KRu<sub>3</sub>O<sub>6</sub> (P-1, triclinic)
functional: r²SCAN+rVV10
maximum on-site magnetic moment: 0.34 μB
volume magnetization μ<sub>0M</sub>: 0.00 T
absolute value of the spin polarization at E<sub>F</sub>: 0.0 %

Fe<sub>3</sub>SiO<sub>5</sub> (C2/m, monoclinic)
functional: r²SCAN+U
remark: the magnetic order is undecided
maximum on-site magnetic moment: 3.48 μB
volume magnetization μ<sub>0M</sub>: 0.00 T
energy of the lowest non-ferromagnetic order relative to the ferromagnetic state: -45 meV per magnetic atom

CeRh (Pm-3m, cubic)
functional: PBE
shear modulus: 9.3 GPa
E-modulus: 27 GPa

Ba<sub>7</sub>Fe<sub>2</sub>O<sub>10</sub> (I4/mmm, tetragonal)
functional: r²SCAN+U
maximum on-site magnetic moment: 3.73 μB
volume magnetization μ<sub>0M</sub>: 0.00 T
energy of the lowest non-ferromagnetic order relative to the ferromagnetic state: -183 meV per magnetic atom

Ba<sub>4</sub>Zr<sub>5</sub>O<sub>8</sub>N<sub>4</sub> (I4/mmm, tetragonal)
functional: r²SCAN+rVV10
net magnetic moment μ: 0.00 μ_B/atom

RhPtAg<sub>2</sub>Cd<sub>4</sub> (P4mm, tetragonal)
functional: r²SCAN+rVV10
formation energy: -0.17 eV/atom

LiBeN (Pnma)
functional: HSE06
calculated E<sub>g</sub>: 2.86 eV

Mn<sub>2</sub>GeP (Pmma, orthorhombic)
functional: r2SCAN
crystal density: 5.75 g/cm3
signed distance to the hull of all other phases (positive above): 87 meV per atom
cohesive energy per atom: 3.76 eV/atom
N(E<sub>F</sub>): 0.38 per eV per atom

CsNiCl3-type CsCdBr<sub>3</sub>
functional: HSE06
calculated min. direct gap: 4.14 eV
experiment: optical gap 4.1 eV (experimental value quoted from earlier work)

Ni<sub>2</sub>PdF<sub>6</sub> (P-31m, trigonal)
functional: r²SCAN+rVV10
net magnetic moment μ: 0.22 μ_B/atom

Ti<sub>6</sub>Ga<sub>2</sub>B (P-62m, hexagonal)
functional: r2SCAN
formation energy: -0.48 eV/atom

CsAgSe (Pnma, orthorhombic)
functional: r²SCAN+rVV10
formation energy: -0.77 eV/atom